Computed values

crystal	space group	system	method	remark	result	experiment
Hf₂TiN₂O₃	Amm2	Hf(Ti)[0], periodic cell with 48 atoms	DFT-PBEsol	-	calculated largest gap near EF 2.067 eV; calculated HOMO-LUMO energy gap ΔEHL 2.067 eV	-
ScSeS	P1̄	(110) surface, 11.5 Å thick film	r2SCAN-L	-	calculated band gap 1.49 eV	-
KNaSr₂Br₆	R3	V(Br)[0] (site 2 of 2), 30-atom supercell, referenced to the pure elements	r2SCAN+rVV10	-	ΔEf 4.57 eV	-
Sr₂Cu₂ZnO₂Se₂	I4/mmm	As(Se), dopant: As, 10%	DFT-HSE06	-	calculated largest gap near EF 1.759 eV; calculated HOMO-LUMO energy gap ΔEHL 0.000 eV	undoped Sr2Cu2ZnO2Se2 (I4/mmm): band gap 2.16 eV (powder, diffuse reflectance)
silver indium selenide (AgInSe₂)	R3̄m	Co(In), sublattice concentration 1/7	DFT-PBEsol	-	electronic DOS in a window of about ±0.4 eV centered on the Fermi energy 0.274 states/eV per atom	-
platinum sesquisulfide (Pt₂S₃)	R3̄m	Cu(Pt) (3-fold site), sublattice concentration 1/12	HISS	-	electronic DOS in a window of about ±0.4 eV centered on the Fermi energy 0.165 states/eV per atom	-
HfZrSe₂Te₂	Pm	atomically thin sheet, 1 ML	r2SCAN+D3(BJ)	-	ionisation energy 4.97 eV	-
Y2RhSi2	P4/mbm	-	DFT-PBEsol	without LO-TO splitting	highest Γ-point phonon frequency 392 cm^-1	-